Simulation summary

## RhCu2Al (space group I4/mmm)
r2SCAN+rVV10 results
volume: 12.5 Å³ per atom

## monoclinic GaAlInB<sub>2</sub>N<sub>5</sub> (space group Cm, no. 8)
PBEsol results
volume: 9.4 Å³ per atom

## trigonal NaSrInF<sub>6</sub> (space group P312, no. 149)
PET-MAD-S 1.6 (machine-learned potential) results
volume: 15.9 Å³ per atom

## orthorhombic MnIr<sub>2</sub> (space group Cmmm, no. 65)
r²SCAN results
volume: 13.9 Å³ per atom

## rhombohedral In<sub>4</sub>NP<sub>2</sub>As (space group R3m, no. 160)
HSE06 results
volume: 23.6 Å³ per atom

## Ti2PtSi2 (space group C2/m)
PBEsol results
volume: 14.7 Å³ per atom

## rhombohedral KY<sub>2</sub>NbO<sub>6</sub> (space group R3, no. 146)
r²SCAN results
volume: 14.7 Å³ per atom

## monoclinic CaBiSe<sub>3</sub> (space group C2/m, no. 12)
r²SCAN results
volume: 31.4 Å³ per atom

## monoclinic BiSbSeTe<sub>2</sub> (space group P2/m, no. 10), uniaxially strained by -1.5% along [010]
rVV10 results
volume: 33.0 Å³ per atom

## InGaAl2Sb4 (space group C2/m)
PBEsol results
volume: 24.2 Å³ per atom

## monoclinic Y<sub>2</sub>ZnAl<sub>6</sub> (space group C2/m, no. 12)
r2SCAN+SOC results
volume: 19.0 Å³ per atom

## monoclinic VAu<sub>4</sub> (space group C2/m, no. 12)
r²SCAN results
volume: 17.0 Å³ per atom

## cubic MgTiIrAl (space group F-43m, no. 216)
SCAN+rVV10 results
volume: 14.7 Å³ per atom

## tetragonal AgZn<sub>2</sub>InO<sub>4</sub> (space group I-42m, no. 121)
PET-MAD-S 1.6 (machine-learned potential) results
volume: 13.7 Å³ per atom

## tetragonal V<sub>2</sub>Se (space group P4/nmm, no. 129)
HSE06+D3(BJ) results
volume: 14.2 Å³ per atom

## MgZn3S4 (space group P-43m), -3% biaxial strain in the (001) plane
PBEsol results
volume: 19.5 Å³ per atom

## monoclinic CoC<sub>2</sub>N<sub>2</sub>S<sub>2</sub> (space group C2/m, no. 12)
rVV10 results
remark: doubtful
volume: 15.3 Å³ per atom
experiment: volume = 16.55 Å³/atom (2 K, diffraction)

## rhombohedral graphite (C) (space group R-3m), -2% uniaxial strain along [11-20]
SCAN+rVV10 results
volume: 8.5 Å³ per atom
experiment: unstrained C (R-3m): volume = 8.74 Å³/atom (diffraction)

## orthorhombic CdSn<sub>3</sub>O<sub>4</sub> (space group Amm2, no. 38)
r2SCAN+D3(BJ) results
volume: 16.8 Å³ per atom

## monoclinic AlBN<sub>2</sub> (space group Cm, no. 8), +0.5% isotropic strain within the (010) plane
LDA results
volume: 8.5 Å³ per atom

## hexagonal BaZnSn (space group P6<sub>3</sub>/mmc, no. 194)
PET-OMAD-S (machine-learned potential) results
volume: 30.5 Å³ per atom
experiment: volume = 31.37 Å³/atom (diffraction)

## orthorhombic MgGeZn<sub>3</sub>O<sub>5</sub> (space group Imm2, no. 44)
SevenNet-l3i5 (machine-learned potential) results
volume: 13.3 Å³ per atom

## hexagonal MoTaSe<sub>4</sub> (space group P-6m2, no. 187)
BEEF-vdW results
volume: 23.2 Å³ per atom

## monoclinic KLiSnS<sub>2</sub> (space group C2/m, no. 12), at a pressure of 2 GPa
r²SCAN results
volume: 24.3 Å³ per atom